- the gas-phase dissociative ionization e⁻ + AsO → As⁺ + O + 2 e⁻: ωB97M-V//ωB97X-D3(BJ) (remark: not checked against measurements; an atom's spin-orbit lowering may be too small) 0 K thermochemical limit for the reaction 14.47 eV
- reaction CH$_3$C(C)CC(CH$_3$)CHO* + O* → CH$_3$C(C)CC(CH$_3$)CO* + OH* on the Ru(10$\bar{1}$1) surface: harmonic transition-state theory on rev-vdW-DF2 (remark: this method missed its lab check on barriers; a lower path, on which other bonds change too, may exist) log10 k$_{fwd}$ (s⁻¹ per site, unit coverages) at 200 °C -1.0, log10 k$_{fwd}$ (s⁻¹ per site, unit coverages) at 300 °C 1.6, log10 k$_{fwd}$ (s⁻¹ per site, unit coverages) at 400 °C 3.4, log10 of the reverse rate constant in s⁻¹ at 300 °C, per site at unit coverages 2.0
- Cu at the fcc Rh Σ5 (210)[001] symmetric tilt GB, Rh-site substitution at the site of greatest compression, GB area per solute 0.81 nm²: r2SCAN (remark: this method missed its lab check) energy of the segregated solute minus that of the solute on a substitutional site in bulk Rh -0.08 eV
- tetragonal (P42/nmc) HfO2 with Gd on 6.25% of the cation sites and compensating vacancies on 1.56% of the O sites, clamped to the polar phase's (111) plane at +3% biaxial strain, in its own lowest orientation, one quasi-random Hf30Gd2O63 cell: r²SCAN+rVV10 (remark: the tetragonal cell is distorted, and is tetragonal only on average) mean atomic charge of Gd from Bader analysis 2.22 e, mean atomic charge of Hf from Bader analysis 2.73 e, mean atomic charge of O from Bader analysis -1.37 e
- Pca2_1 ZrO$_2$ (100) slab in vacuum (7 cation layers), bulk polarization along c, pristine surfaces: r²SCAN+rVV10 (remark: not checked against measurements) tensile surface stress along the 5.06 Å in-plane lattice vector (compression negative) 0.82 N/m, tension-positive surface stress at right angles to the cell's 5.06 Å side 0.80 N/m, surface shear stress magnitude along the 5.06 Å cell vector 0.03 N/m
- bixbyite In$_2$O$_3$ (space group No. 206), Pd replacing In, 1 × 10²⁰ cm⁻³ defects in the +1 charge state on S$_6$ indium sites, excluding phonon scattering by free carriers: HSE06 (partly with r²SCAN force constants) + T-matrix and Boltzmann transport (remark: the same calculation in r2SCAN missed its lab check on dopants that give free carriers; the defect's scattering is probably a little low) thermal conductivity (lattice part, 200 K) 20.3 W m-1 K-1, thermal conductivity (lattice part, 400 K) 8.93 W m-1 K-1, thermal conductivity (lattice part, 600 K) 6.04 W m-1 K-1
- ZnCl2 (space group P42/nmc): rev-vdW-DF2 (remark: has imaginary modes) mean atomic volume 24.4 Å3/atom; vs measured: ZnCl2 (P21/c): volume 25.10 Å³/atom (diffraction)
- free pair of neutral oxygen and potassium atoms, lowest-energy state found, with respect to the isolated atoms: scalar-relativistic ωB97M-V (remark: not checked against measurements) energy relative to the separated atoms at R = 0.1 Å 11206.2 eV, energy relative to the separated atoms at R = 0.125 Å 7869.4 eV, energy relative to the separated atoms at R = 0.15 Å 5807.4 eV, energy relative to the separated atoms at R = 0.2 Å 3431.2 eV, energy relative to the separated atoms at R = 0.25 Å 2160.1 eV, energy relative to the separated atoms at R = 0.3 Å 1432.7 eV
- amorphous MoO3 with 4.1 OH per nm² (a model of molybdenum's native oxide), reaction O-H* + Ru(EtCp)2 → O-Ru(EtCp)* + EtCpH (Ru(EtCp)2 = bis(ethylcyclopentadienyl)ruthenium), 1.46 nm² cell: rev-vdW-DF2//r²SCAN+rVV10 (remark: r2SCAN+rVV10 missed its lab check on barriers; an electron probably moves on adsorption; its electronic state is in doubt; one patch of a glass that a learned potential made; the adsorbed molecule is an ion) ΔE‡ (from the adsorbed state) 1.19 eV
- in-layer Co interstitial defect in free-standing ML 2H-MoTe$_2$: HSE06 (remark: such values missed their lab check) acceptor level (0/-) above E$_v$ 1.31 eV, acceptor level (0/-) below E$_c$ 0.26 eV, defect level ε(0/-1) with respect to the vacuum level -3.90 eV
- amorphous SiO$_2$ film surface with an areal OH density of 4.1/nm², reaction [C11H19O2]* + HfCl4 → Cl* + [C11H19O2]HfCl3 at a full inhibitor layer of 2,2,6,6-tetramethyl-3,5-heptanedione (enol) (bound by Hthd + OH* → C11H19O2* + H2O; 1.4 per nm²), at a gas pressure of 10 Pa, in a 1.45 nm² simulation cell: transition-state theory on HSE06-D3(BJ)//r²SCAN+rVV10 (remark: not checked against measurements; an unconfirmed saddle; one patch of a glass that a learned potential made; the reference layer relaxed to a lower form; the slab has a lower form; with estimated vibrations) log10 of the forward rate constant from the adsorbed state (s⁻¹) at 250 °C -9.8
- monoclinic ZnGaInO$_4$ (space group No. 10), Ta replacing Ga, ordered cation arrangement, most stable geometry at each charge q: HSE06 (remark: not checked against measurements) relaxation volume of the defect with charge +2, electron chemical potential at the VBM 12.7 Å³, relaxation volume in charge state +2 with the Fermi level at the conduction band minimum 20.1 Å³, slope of defect formation energy vs. (001) biaxial tensile strain, charge state +2, Fermi level at VBM 98 meV/%, dE^f/dε under [100] uniaxial tension, charge state +2, E$_F$ = E$_V$ 16 meV/%
- acid dissociation [Ru(C$_3$H$_4$N$_2$)(H$_2$O)$_5$]²⁺ ⇌ [Ru(C$_3$H$_4$N$_2$)(OH)(H$_2$O)$_4$]⁺ + H⁺ in water, ligand, in any protonation state: imidazole: ωB97M-V/SMD//B3LYP-D4 with no outer waters and a literature proton hydration energy (remark: this method missed its lab check; the method's mean absolute error on like measurements is 4.1 log units) dissociation constant (pKa, 25 °C) 9.1, standard reaction free energy ΔG° at 25 °C 51.7 kJ/mol
- 4H-SiC, interstitial Ti: r2SCAN (remark: the spin is unsure; a lower state may be missing) number of unpaired spins in charge state +4 0.0, number of unpaired spins in charge state +3 1, number of unpaired spins in charge state +2 2, number of unpaired spins in charge state +1 3, number of unpaired spins in charge state 0 2, Ti site-projected magnetic moment inside the PAW augmentation sphere, defect charge +3 0.62 Bohr magnetons
- Zn–F bond cleavage in adsorbed ZnF on Mo(110), leaving Zn* and F*: harmonic transition-state theory on optB88-vdW//rev-vdW-DF2 (remark: the same calculation in rev-vdW-DF2 missed its lab check on barriers; the saddle is mainly another motion than the bond's breaking) log10(k$_f$/s⁻¹) at 200 °C 12.1, log10(k$_f$/s⁻¹) at 300 °C 12.1, log10(k$_f$/s⁻¹) at 400 °C 12.2, log10 of the reverse rate constant in s⁻¹ at 300 °C, per site at unit coverages 9.6
- amorphous In-Zn-O with In:Zn = 5:1, H atom (neighbours In at 1.98 Å (which has 5 O), In at 2.02 Å (5 O); nearest O at 2.46 and 2.52 Å) at interstitial H (charge -1; as H on metal; nearest metals In at 2.0 Å, In at 2.0 Å, In at 2.7 Å, In at 3.1 Å and In at 3.2 Å): LAK on r²SCAN geometries (remark: such values missed their lab check, which had only other elements; a learned potential made the glass; usually not the lowest form at this charge; includes a lasting rearrangement of the glass) ²H QCC (C_Q) 0.044 MHz, η (EFG) 0.09
- gas-phase reaction NbCl4(OMe) → NbCl4 + OMe: a collision-limit estimate on PBE0-D3(BJ) (remark: not checked against measurements) maximum possible log10 k∞ at 200 °C, k∞ in s⁻¹ -14.6, maximum possible log10 k∞ at 300 °C, k∞ in s⁻¹ -8.8, maximum possible log10 k∞ at 400 °C, k∞ in s⁻¹ -4.7
- the gas-phase dissociative electron attachment e⁻ + Y(MeCp)2 → Y(MeCp)⁻ + MeCp: B2GP-PLYP-D3(BJ)//ωB97X-D3(BJ) (remark: not checked against measurements; spin-contaminated) 0 K thermochemical limit for the reaction 3.91 eV
- monoclinic HfO2 (space group P21/c), Co on Hf's site, net spin 4 μB at charge -1 and 3 μB at charge -2: DD-r²SCAN (remark: such values missed their lab check) emission FWHM at 0 K for electron capture in charge state -1 0.55 eV
- unpassivated, adsorbate-free Ge(001) surface, 2×1, reaction Al (second layer) + Ge (top layer) → Al (top layer) + Ge (second layer) (direct exchange between the top two layers; the two bonded atoms swap places directly, with no adatom or vacancy to help), periodic surface cell, 2.56 nm²: r²SCAN+rVV10 (remark: not checked against measurements; its electronic state is in doubt) forward activation energy 1.38 eV, activation energy for the back reaction 1.76 eV
- clean (110) surface of tungsten, reaction Mo(cht)(CO)3 → C10H7MoO3* + H* (by C-H scission; Mo(cht)(CO)3 = tricarbonyl(cycloheptatriene)molybdenum) at a full inhibitor layer of bis(dimethylamino)dimethylsilane (bound by SiMe2(NMe2)2 → SiC4H12N* + C2H6N*; 1.3 per nm²), at a gas pressure of 10 Pa, in a 1.48 nm² simulation cell: transition-state theory on rev-vdW-DF2//r²SCAN+rVV10 (remark: not checked against measurements; from a constrained structure, not a true saddle; the inhibitors move aside, over an unknown barrier; the top may be a constrained point on the way into the layer; with estimated vibrations) log10 of the net rate per site in s⁻¹ at 150 °C, ignoring competing reactions -15.2, log10 of the net rate per site in s⁻¹ at 250 °C, ignoring competing reactions -13.3, log10 of the net rate per site in s⁻¹ at 350 °C, ignoring competing reactions -12.0
- amorphous In-Ga-Zn oxide (In:Ga:Zn = 10:1:1), In atom (bonded to 6 O at 2.08 to 2.46 Å), defect-free, quenched sample 1: r²SCAN with semicore states (remark: such values missed their lab check, which had only other elements; a learned potential made the glass; the sign means little, as η is near 1) ¹¹⁵In quadrupole coupling C_Q (eQV_zz/h) -207 MHz
- Sr$_2$TiO$_4$ in the Ruddlesden-Popper structure, film orientation: (001), biaxial strain: +2%, space group: I4/mmm, axes: ideal Ruddlesden-Popper cell with a ≤ b: LDA (remark: the same calculation in PBEsol on the r2SCAN+rVV10 structure missed its lab check) high-frequency dielectric constant along a 5.08, electronic dielectric constant ε$_∞$ along b 5.08, optical-frequency dielectric constant for E ∥ c 4.87
- amorphous Si4O5N2, one He atom, at one cell's lowest site, centred 2.92 Å from the nearest atom of the undisturbed glass, closest contact He to O 2.93 Å: PBE0-D3(BJ) on r²SCAN+rVV10 geometries (remark: not checked against measurements; a learned potential made the glass) incorporation energy E$_{inc}$ (free-gas reference, negative means bound) -0.05 eV
- a-Si$_3$N$_4$ with 4.3 NH$_2$/nm² and 4.3 NH/nm², reaction C6H4N3* + H2O → benzotriazole + OH* at a full inhibitor layer of benzotriazole (bound by benzotriazole + NH2* → C6H4N3* + NH3; 3.4 per nm²), at a gas pressure of 10 Pa, in a 1.16 nm² simulation cell: transition-state theory on optB88-vdW//r²SCAN+rVV10 (remark: r2SCAN+rVV10 missed its lab check on layers' densities and losses; its edge-sharing tetrahedra may be unusually reactive; one patch of a glass that a learned potential made; the loss may only thin the layer; the saddle covers only part of the step; the slab has a lower form; the top comes before the co-reactant splits) log10 of the net rate per site in s⁻¹ at 150 °C, ignoring competing reactions -13.9, log10 of the net rate per site in s⁻¹ at 250 °C, ignoring competing reactions -11.3, log10 of the net rate per site in s⁻¹ at 350 °C, ignoring competing reactions -9.5, log10 of the net rate per site in s⁻¹ at 450 °C, ignoring competing reactions -8.1
- hydrogenated amorphous silicon carbon nitride (SiCN:H) with 39 at.% H (model composition Si$_{36}$N$_{22}$C$_{28}$H$_{54}$), reaction Si-C + HCl → Si-Cl + H-C of one molecule with one Si-C bond, mean from a sample of 2 typical bonds: r²SCAN+rVV10 (remark: barely checked against measurements; the glass is a bond-switching model; probably about 0.2 eV too low, to judge by coupled cluster on molecules; many such bonds gave no path; the molecule may have easier ways to react) relative TS energy ΔE$_{TS}$ (w.r.t. the gas-phase reactant and guest-free glass) 1.92 eV, activation energy relative to the molecule's lowest-energy state next to the bond 2.22 eV
- In-Ga-Zn oxide (amorphous, 1:4:1 metal atomic ratio), O atom (bonded to 1 In and 2 Ga; 2.69 Å from the defect) at interstitial H (charge -1; as a hydroxyl; nearest metals Ga at 2.4 Å, In at 2.4 Å, Ga at 2.6 Å, Ga at 2.7 Å and Ga at 3.3 Å): LAK on r²SCAN geometries (remark: such values missed their lab check; a learned potential made the glass; metals trap two of the electrons, and in HSE06 such forms are almost never as stable as charge +1; includes a lasting rearrangement of the glass) electric quadrupole coupling constant C_Q of the O-17 nucleus -2.77 MHz
- zinc-blende GaP (space group F-43m), vacancy of Ga next to a vacancy of P, charge +1, spin 1/2, about Cs symmetry, nucleus: Ga with 4 P at 2.35 to 2.38 Å, 2.35 Å from the atom with the most spin: HSE06 (remark: the isotropic part lacks core polarization) ⁶⁹Ga isotropic hyperfine coupling -52.6 MHz, axial hyperfine coupling constant b of ⁶⁹Ga (with A∥ = a + 2b) -1.69 MHz
- the gas-phase reaction cyclo[C(CH2CH3)(SiH3)CHCHCHCH] → cyclo[C(CHCH3)CHCHCHCH] + SiH4: transition-state theory on r²SCAN-D4//PBE0-D3(BJ) with Lindemann falloff (remark: the same calculation in ωB97M-V missed its lab check on main-group rates) log10(k$_{uni}$/s⁻¹) at 300 °C, 100 Pa N$_2$ buffer gas -10.8
- NH$_3$ on the mixed aluminum/rhodium-terminated RhAl (110) surface: RPBE//rev-vdW-DF2 (remark: the same calculation in rev-vdW-DF2 missed its lab check on binding energies) G$_{ads}$ (harmonic), 10 Pa, 200 °C 0.69 eV, G$_{ads}$ (harmonic), 10 Pa, 300 °C 0.90 eV, G$_{ads}$ (harmonic), 10 Pa, 400 °C 1.12 eV
- CH$_2$F$_2$ adsorbate on TiN(111) capped with a saturated NH layer in place of the next N layer, coverage 1.08 × 10¹⁴ cm⁻², molecular state: r²SCAN+rVV10 (remark: not checked against measurements; an idealized termination) adsorbate binding energy E$_b$ (more negative = stronger binding) -0.26 eV
- β-Ga$_2$O$_3$, Mn replacing Ga, Ga site with 6 O ligands, mean bond length 2.00 Å, net spin moment 4 μB when the charge is 0 and 5 μB when it is -1: HSE06 (remark: such energies were too low in their lab check) vertical electron photoionization energy of the defect in charge state -1 2.22 eV